{"compound": "Cd7ZnTe8", "space_group": "P3m1", "method": "DFT (PBEsol)", "volume per atom [Å^3/atom]": 33.4}
{"compound": "CdAl7", "space_group": "P4/mmm", "method": "optB86b-vdW", "average DOS within approximately ±0.2 eV of the Fermi level [states/eV per atom]": 0.428}
{"compound": "HfNbC2", "space_group": "P4/mmm", "system": "-1.6% (100) biaxial strain", "method": "PET-MAD-S 1.6 (machine-learned potential)", "elastic strain energy [meV atom⁻¹]": 10.65, "average in-plane stress (tensile positive) [GPa]": -9.331}
{"compound": "Ga2AlSb3", "space_group": "P3m1", "method": "DFT-LDA", "B0 [GPa]": 56}
{"compound": "SrYGaO4", "space_group": "I4mm", "method": "MACE-MPA-0+D3(BJ) (machine-learned potential)", "lowest zone-center optical phonon frequency (negative if imaginary) [cm^-1]": -71.40}
{"compound": "In3GaN4", "space_group": "P-43m", "system": "+2.4% (110) biaxial strain", "method": "PET-OMat-S+D3(BJ) (machine-learned potential)", "elastic strain energy [meV atom⁻¹]": 13.78, "average in-plane stress (tensile positive) [GPa]": 6.183}
{"compound": "Mg3PH3", "space_group": "Pm-3m", "method": "DFT (PBEsol)", "lowest zone-center optical phonon frequency (negative if imaginary) [cm^-1]": -253.4, "direction-averaged optical dielectric constant": 5.920}
{"compound": "SrZnO2", "space_group": "Pnma", "method": "r2SCAN+D4", "remark": "doubtful: it includes the strain energy of another functional's geometry", "E_form [eV per atom]": -2.39}
{"compound": "cubic perovskite yttrium orthoaluminate", "method": "r2SCAN meta-GGA", "E_form [eV per atom]": -3.59, "expt.": "YAlO3 (perovskite, Pnma): formation enthalpy = -1813.4 kJ/mol (298 K)"}
{"compound": "ZrSnS4", "system": "sheet", "method": "DFT (PBEsol)", "IP [eV]": 6.50}
{"compound": "MgZn3O4", "space_group": "R-3m", "method": "r2SCAN meta-GGA", "volume per atom [Å^3/atom]": 9.6}
{"compound": "yttrium tantalate", "space_group": "P-4m2", "method": "SevenNet-l3i5 (machine-learned potential)", "volume per atom [Å^3/atom]": 11.6, "expt.": "YTaO4 (P2/c): volume = 12.25 Å³/atom (diffraction)"}